When MoO4Pb (I41/a) is measured, the static permittivity is 40 (wulfenite, along c, mineral, radio to microwave frequency). At the B3LYP level, scheelite-type MoO4Pb shows a static relative permittivity of 49.4. Measurements on InNbO6Sr2 (phase not stated) find a static permittivity of 26 (ceramic, microwave frequency). At the r2SCAN meta-GGA level, double perovskite InNbO6Sr2 (#14) shows a static relative permittivity of 24.7. When CMgO3 (R-3c) is measured, the static permittivity is 8.1 (298 K). At the BLYP level, magnesite (CMgO3) shows a static relative permittivity of 7.4. Experimentally, EuS (Fm-3m) has a static permittivity of 11.1. According to HSE06+D3, rock-salt EuS has a static relative permittivity of 14.1. Experimentally, CuGaS2 (I-42d) has a static permittivity of 7.6. At the r2SCAN meta-GGA level, chalcopyrite CuGaS2 shows a static relative permittivity of 9.8. When F2Mg (P42/mnm) is measured, the static permittivity is 5.29 (at 300 K, by the two-fluid substitution method, on a polycrystal). At the r2SCAN+D3 level, rutile F2Mg shows a static relative permittivity of 5.1. At the r2SCANh level, beta-CdP2 (P43212) shows a static relative permittivity of 10.1. As measured, ClNa (Fm-3m) has a static permittivity of 6 (single crystal, 298 K). According to r2SCAN0, ClNa has a static relative permittivity of 5.5. In the lab, CSi (F-43m) shows a static permittivity of 9.7 (3C, 300 K). According to r2SCAN+D3, 3C-CSi has a static relative permittivity of 9.8. When BaCuNd2O5 (P4/mbm) is measured, the static permittivity is 22.1 (ceramic, microwave frequency). According to PBE+D3, BaCuNd2O5 (#127) has a static relative permittivity of 23.3. As measured, MgS (Fm-3m) has a static permittivity of 11 (rock salt). According to HSE06+D3, B1 MgS has a static relative permittivity of 12.8. In the lab, CuAlO2 (R-3m) shows a static permittivity of 9.3 (single crystal, in the basal plane, infrared reflectance and fringe fit). According to RPBE, delafossite CuAlO2 (R-3m) has a static relative permittivity of 9.8. Experiment gives IKO3 (P1) a static permittivity of 16.85 (298 K, at 2 MHz). At the B3LYP level, rhombohedral IKO3 shows a static relative permittivity of 8.2. Experimentally, Al2O3 (R-3c) has a static permittivity of 10 (α, ceramic). According to r2SCAN+D3, alpha-Al2O3 (R-3c) has a static relative permittivity of 9.8. Experimentally, BaO3Zr (Pm-3m) has a static permittivity of 43 (cubic perovskite). According to HSE06+D3, cubic BaO3Zr has a static relative permittivity of 46.8. As measured, MoO4Zn (P-1) has a static permittivity of 8.67 (ceramic, microwave frequency). According to DFT-LDA, α-MoO4Zn has a static relative permittivity of 9.1. In the lab, FeO3Tb (Pnma) shows a static permittivity of 20.5 (orthorhombic perovskite, single crystal, along a, 300 K, infrared reflectivity fit). According to HSE06+D3, FeO3Tb (#62) has a static relative permittivity of 23.5. Experiment gives NiO6Ta2 (P42/mnm) a static permittivity of 25 (ceramic, at microwave frequencies). At the DFT (PBE) level, NiO6Ta2 (#136) shows a static relative permittivity of 34.0. Experiment gives Na2W2O7 (Cmce) a static permittivity of 8.1 (ceramic, microwave frequency). At the r2SCAN+rVV10 level, Na2W2O7 (Cmce) shows a static relative permittivity of 8.5. Measurements on Bi2Mo2O9 (P21/c) find a static permittivity of 38 (ceramic, at microwave frequency). According to PBE+D3, beta-Bi2Mo2O9 (remark: D3 may have made this false) has a static relative permittivity of 31.7. At the RPBE level, B2Ni3O6 kotoite shows a static relative permittivity of 10.6. In the lab, KNO3 (Pnma) shows a static permittivity of 5 (niter). At the HSE06+D3 level, α-KNO3 (Pnma) shows a static relative permittivity of 4.2. As measured, CuGaSe2 (I-42d) has a static permittivity of 11 (chalcopyrite, 300 K, directional average, (2 perpendicular + parallel)/3, IR reflectivity). At the HSE06 hybrid DFT level, chalcopyrite CuGaSe2 shows a static relative permittivity of 9.9. Experimentally, Ga2O3 (C2/m) has a static permittivity of 10 (β, monoclinic). According to DFT-LDA, β-Ga2O3 (#12) has a static relative permittivity of 11.4.